Computed values

| Crystal | Space group | Case | Method | Remark | Result | experimental value |
|---|---|---|---|---|---|---|
| Cs2TaI6 | Fm-3m | - | OFR2 | doubtful: it includes the strain energy of another functional's geometry | heat of formation -1.22 eV per atom | - |
| Ti3VSi2Ge2 | Pmmm | neutral Ge monovacancy (v_{Ge}), 32-atom cell | vdW-DF2 | - | density of states N(E) averaged over approximately E_F ± 0.4 eV 0.744 states/eV per atom | - |
| CuBS2 | I-42d | - | DD-RSH-CAM | - | calculated band gap 3.09 eV | optical gap = 3.61 eV (at an unstated temperature, by diffuse reflectance, on a powder) |
| ordered Ga0.6Al0.4P | C2 | Si dopant on a P site (SiP) (site 3 of 3), 1 in 15 | GGA-PBEsol | - | energy of substitution 2.11 eV | - |